First-principles data

| Crystal | Symmetry | Case | Theory | Remark | Computed smallest direct gap [eV] | observed |
|---|---|---|---|---|---|---|
| AlB3N4 | P-6m2 | at 0.5 GPa | PBEsol+D3 | - | 2.228 | - |
| SiGe | Pmma | - | LAK | - | 1.146 | - |
| GaBP₂ | R3m | (0001) plane strained biaxially by +2% | HSE06@PBE | - | 1.791 | - |
| In₂Sc₂YN₅ | Imm2 | - | HSE06 hybrid DFT | - | 2.417 | - |
| GaAl₂P₃ | Cc | ε_biax = +3% in the (001) plane, all other strains zero | HSE06@PBE | - | 2.518 | - |
| CuNaO | I4/mmm | - | GGA-PBE | - | 1.396 | - |
| hexagonal LiO | P63/mmc | +1.6% uniaxial strain along [11-20] | GW (G₀W₀@PBE) | - | 5.067 | unstrained LiO (P63/mmc): optical gap = 3.0 eV (powder, 295 K, UV/Vis diffuse reflectance) |
| CuSbPCl | P3m1 | - | revPBE+D3(BJ) | - | 0.834 | - |
| InSc₃N₄ | Cmmm | - | GGA-PBE | - | 0.785 | - |
| Al₂GaBN₄ | P3m1 | pressure: 6 GPa | GLLB-SC | - | 5.522 | - |
| LaYO3 | P3m1 | - | PBE0@PBE | - | 7.073 | - |
| SnCo₂CaO₆ | R32 | pressure: 3 GPa | DFT-LDA | doubtful: the gap is so narrow that the bands may be crossed or inverted | 0.178 | - |
| NaLaZr2O6 | Imm2 | +2% uniaxial strain along [010] | HSE06@PBE | - | 5.857 | - |
| BaI₂ | P-3m1 | - | PBE+D3(BJ) | - | 3.889 | - |
| MoWSe₂Te₂ | P3m1 | (0001) plane strained biaxially by -1% | HSE06@PBE | - | 1.809 | - |
| InCdScO₄ | R3m | - | r2SCAN meta-GGA | - | 1.749 | - |
| MoWTe₄ | - | 2D form | WC | - | 1.190 | - |
| NaKO | F-43m | - | HSE06 hybrid DFT | - | 3.224 | - |
| MgO2 | Pa-3 | -0.5% biaxial strain in the (110) plane | DFT-LDA | - | 4.140 | MgO2 (Pa-3): optical gap = 4.41 eV (nanostructure, UV-Vis absorption) |
| PbCd3Se2Te2 | Cm | - | PBE+D3(BJ) | - | 1.282 | - |
| WTeMoO₉ | Amm2 | - | GGA-PBE | - | 1.290 | - |
| AlGaAsSb | R3m | strained +1.5% in shear between [1-100] and [11-20] | GGA-PBE | - | 0.362 | - |
| B1 LiCl | - | (110) plane strained biaxially by +1.5% | B3LYP+D3(BJ) | - | 8.199 | unstrained LiCl (Fm-3m): band gap = 9.4 eV |
| BeZnO2 | P3m1 | -0.5% uniaxial strain along [1-100] | PBE0@PBE | - | 4.688 | - |
| AgNO3 | R-3c | - | GGA-PBEsol | - | 1.607 | - |
| ZnSnS₂ | P-6m2 | - | HSE06 hybrid DFT | - | 2.079 | - |
| Al₂PAs | P-4m2 | - | GW (G₀W₀@PBE) | - | 2.095 | - |
| Zr₃HfO₈ | C2/m | pressure: 16 GPa | HSE06@PBE | - | 5.790 | - |
| GeSi5N8 | Pm | - | HSE06+D3(BJ) | - | 5.834 | - |
| 14H-SiC | P3m1 | (0001) plane strained biaxially by -3.6% | GLLB-SC | - | 3.964 | unstrained SiC (cubic, F-43m): smallest direct gap = 6.0 eV (300 K) |
| GeSn₂N₄ | P2₁/m | +2% strain along [001], no Poisson relaxation | HSE06@PBE | - | 1.631 | - |
| MgSiO₃ | R32 | uniaxial strain ∥ [1-100]: +2.4% | GGA-PBE | - | 4.888 | unstrained MgSiO3 (enstatite, Pbca): band gap = 8.8 eV (300 K, normal-incidence specular reflectance) |